{"formula": "post-perovskite Mn2O3", "sg": "Cmcm", "xc": "r2SCAN+rVV10", "volume [A^3/atom]": 9.3, "measured": "Mn2O3 (Ia-3): volume = 10.43 Å³/atom (diffraction)"}
{"formula": "spinel Co2SiO4", "xc": "r2SCAN+U+rVV10", "ρ [g/cc]": 5.19, "energy relative to competing phases [meV atom⁻¹]": 14, "measured": "density = 5.173 g/cm³ (γ (spinel), 296 K, X-ray diffraction)"}